Computed values

compound, space group, case, functional, remark, result, experimental value
alpha-divanadium pentoxide, Pmmn, -, HSE06 hybrid DFT, doubtful: it relaxed to a cell whose proportions differ from the given one's by over 8%, theoretical widest band gap in the vicinity of the Fermi level 3.731 eV; theoretical energy gap between occupied and unoccupied states 3.731 eV, "optical gap 2.31 eV (powder, diffuse reflectance)"
Mo-Ni compound Mo₇Ni, Im3̄m, "Co_Ni, 1 out of 4", DFT (PBEsol), doubtful, M_tot per cell 1.749 μ_B, -